Hf3SiO8 (110) (#215)
functional: r2SCAN
surface energy: 2.0 J/m²

Mg5Pd2 (P63/mmc)
functional: r2SCAN
formation energy: -0.5 eV per atom
measured: formation enthalpy = -328 kJ/mol, or -0.485 eV/atom (Mg5Pd2 intermetallic, 298 K, solution calorimetry in liquid Al)

La2O2(O2) (#12)
functional: r2SCAN
elongation of the equilibrium shape: 1.13
flatness of the equilibrium shape: 1.013
share of the equilibrium shape on its main form of face: 57 %
mean surface energy of the equilibrium shape: 0.77 J/m²
formation energy of a 5 nm particle: -3.036 eV per atom
sphericity of the equilibrium shape: 0.85

orthorhombic perovskite TbCoO3
functional: r2SCAN+rVV10
electrons' distance to the next band at their edge: 0.04 eV
holes' least distance to the next band, among the states near their edge: 0.00 eV
hole mass in the lightest direction: 2.63 mₑ
hole mass in the heaviest direction: 11.93 mₑ
distance from the holes' edge to the other spin's: 0.00 eV
holes' distance to the next band at their edge: 0.05 eV

Ga2TeSe4 (101) (#87)
functional: r2SCAN
surface energy: 0.3 J/m²

CdAsP (111) (#33)
functional: r2SCAN
remark: may be polar
surface energy: 0.6 J/m²

Li2NiSn2 (I41/amd)
functional: r2SCAN
volume: 18 Å³ per atom

La2MgTiO6 (P21/c), (010) surface
functional: r2SCAN
semilocal electron affinity: 2.73 eV
semilocal ionisation energy: 6.47 eV

TiV4W (31-2) (#12)
functional: r2SCAN
work function: 4.6 eV

filled skutterudite CaRu4As12
functional: r2SCAN
magnetic moment: 0.0 μB per atom

PtAsP (P213), (110) surface
functional: r2SCAN
surface energy: 1.7 J/m²

trechmannite (AgAsS2)
functional: HSE06
computed least direct gap: 2.34 eV
computed band gap with spin-orbit coupling: 2.16 eV
measured: AgAsS2 (phase not stated): smallest direct gap = 2.14 eV (293 K, photoconductivity spectral maximum), band gap = 2.08 eV (295 K, indirect, polarization perpendicular to crystal axis, indirect absorption edge)

Sb2OF8 (C2/c), (001) surface
functional: r2SCAN+rVV10
surface energy: 0.1 J/m²

orthorhombic PdGe (011)
functional: RPBE
adsorption energy of H by RPBE: 0.03 eV
adsorption energy of S by RPBE: -0.179 eV
adsorption energy of H less that of S by RPBE: 0.21 eV

Ba24Sr11LuO36 (#47)
functional: r2SCAN0
formation energy: -2.8 eV per atom

Y5Ir2O12 (#12)
functional: r2SCAN+rVV10
magnetic moment: 0.0 μB per atom

Fe2Ga5 (#127)
functional: r2SCAN
computed band gap: 0.0 eV

Tl2HgSnTe4 (#121)
functional: the study of doping limits (r2SCAN+rVV10, against HSE06's band edges)
n-type doping limit below the conduction-band bottom: -0.17 eV

YB4 (#127)
functional: r2SCAN
density: 4.33 g/cm³
energy above competing phases: -115 meV/atom
cohesive energy: 6.44 eV/atom
states at Fermi level: 0.10 per eV per atom
measured: density = 4.29 g/cm³ (UB4 type, single crystal, grown in Al flux)

Y4Si3 (#220), interstitial selenium
functional: r2SCAN
remark: with the framework broken
binding energy of one added Se atom: 0.64 eV

Y3CoO6 (R-3)
functional: r2SCAN
computed band gap: 2.1 eV

ZrZnGe2 (#129)
functional: r2SCAN
formation energy: -0.5 eV per atom

InVTe2O8 (#14)
functional: r2SCAN+U+rVV10
magnetic moment: 0.0 μB per atom

Zr4AlC3 (#194), single tantalum impurity atom
functional: r2SCAN
heat of solution of Ta: -0.46 eV
heat of solution of Ta at saturation: -0.06 eV
change of volume by one atom of Ta: -5.3 Å³

Mg2VO3 (#12)
functional: HSE06
volume: 9 Å³ per atom

chalcopyrite CdSnP2 (001)
functional: r2SCAN+rVV10
surface energy: 0.8 J/m²

spinel Ni2GeO4
functional: r2SCAN (on a learned potential's structures, which DFT didn't relax again where its forces were small, with any size correction from that potential's own relaxations)
migration barrier for interstitial Cu along the easiest path: 0.168 eV

K2TeO4 (#139), non-spin-polarized
functional: r2SCAN
density: 4.30 g/cm³
cohesive energy: 3.73 eV/atom

chalcopyrite MgSiAs2 (I-42d)
functional: r2SCAN
computed band gap: 1.5 eV
measured: optical gap = 1.83 eV (at an unstated temperature)

Pt3SnBi2 (Cmcm)
functional: r2SCAN+rVV10
elongation of the equilibrium shape: 1.27
flatness of the equilibrium shape: 1.18
share of the equilibrium shape on its main form of face: 25 %
mean surface energy of the equilibrium shape: 1.00 J/m²
formation energy of a 5 nm particle: -0.196 eV per atom
sphericity of the equilibrium shape: 0.94

Mg2SnGeN4 (Pmn21), start: r²SCAN
functional: GW (G0W0 from r2SCAN)
computed band gap: 3.1 eV

Bi8Al16Se31S (P1)
functional: HSEsol
magnetic moment: 0.0 μB per atom